When unstrained SrRuO3 (Pnma) is measured, the volume is 12.08 Å³/atom (diffraction). MACE-MPA-0 (machine-learned potential) gives tetragonal SrRuO3 (I4/mcm, #140) ((001) in-plane biaxial strain of -0.8%) a mean atomic volume of 12.5 Å^3/atom.

MACE-MPA-0 (machine-learned potential) predicts that Pb2TiTaO6 (P4/mmm, #123) has a mean atomic volume of 13.3 Å^3/atom.